DFT results

| formula | symmetry | system | theory | remark | computed band gap Eg [eV] | measured |
|---|---|---|---|---|---|---|
| Cr3C2N | P-62m | - | LDA (VWN) | doubtful | 0.0 | - |
| ordered Ga0.5Al0.5Sb | R3m | +1% biaxial strain in the (0001) plane | WC | doubtful: the gap is so narrow that the bands may be crossed or inverted | 0.1 | - |
| CsBiF6 | R-3 | +0.5% biaxial strain in the (0001) plane | HSE06@PBE | - | 5.1 | - |
| ordered Ga1.5Al0.5O3 | Cm | +1% uniaxial strain along [010] | PBEsol | - | 2.7 | Ga1.5Al0.5O3 (alloy, monoclinic beta, C2/m): band gap 5.15 eV (film, XPS energy loss onset) |
| WMo2Pt6 | C2/m | - | SCAN | - | 0.0 | - |
| WSeTe | P-3m1 | P-3m1 order with 25% unlike pairs | PBE | doubtful: the gap is so narrow that the bands may be crossed or inverted | 0.0 | - |
| Sr2Si | Pnma | - | PBE0@PBE | - | 1.4 | - |
| Ga2NP | P3m1 | -4.5% biaxial strain in the (0001) plane, other dimensions held | LDA | - | 0.0 | - |
| Hf4Al2CO | P-3m1 | - | PBE | - | 0.0 | - |
| Ba2TiPbO6 | Amm2 | -4.5% uniaxial strain along [100], other dimensions held | HSE06 | - | 2.3 | - |
| WMo | P2/m | +1% biaxial strain in the (001) plane | LDA | - | 0.0 | - |
| AuFeOS | R3m | +2.4% biaxial strain in the (0001) plane | r2SCAN | - | 0.0 | - |
| GaAl2N3 | P63mc | - | HSE06@PBE | - | 4.7 | GaAl2N3 (alloy, P63mc): band gap 4.87 eV (film, optical transmittance and reflectance) |
| wurtzite BeTe | P63mc | -1.2% biaxial strain in the (0001) plane | GW (G0W0@LDA) | - | 3.0 | unstrained BeTe (zinc blende, F-43m): band gap 2.8 eV (300 K, indirect, optical reflection) |
| HfCo4Al8 | I4/mmm | +4.5% biaxial strain in the (110) plane | PBEsol | - | 0.0 | - |
| Zr2Nb3C2N3 | R3m | +1% biaxial strain in the (11-20) plane | PBEsol | - | 0.0 | - |
| InSe | - | sheet, +4% uniaxial strain along a shortest lattice vector | rSCAN | - | 1.7 | - |
| O3-KCrS2 | - | on the lattice of KTiS2 | PBE | - | 1.2 | - |
| V2GeO4F2 | Pnma | - | r²SCAN+rVV10 | - | 0.0 | - |
| KO3Cl phase II | R3m | - | GW (G0W0@PBE) | - | 8.5 | KO3Cl (P21/m): band gap 8.0 eV (reflection and photoemission yield spectra) |
| 1T-TiTe2 | - | +2.4% uniaxial strain along [1-100], other dimensions held | PBE+D3(BJ) | - | 0.0 | unstrained TiTe2 (P-3m1): band gap 0 eV (metallic, no gap) |
| NaSr2AsI2 | P-6m2 | - | rSCAN | - | 1.3 | - |
| FeSeO4 | Cmcm | - | r2SCAN | not the ground state | 0.0 | - |
| W4S3Se5 | P3m1 | +1% biaxial strain in the (0001) plane | GFN1-xTB (tight binding) | - | 1.3 | - |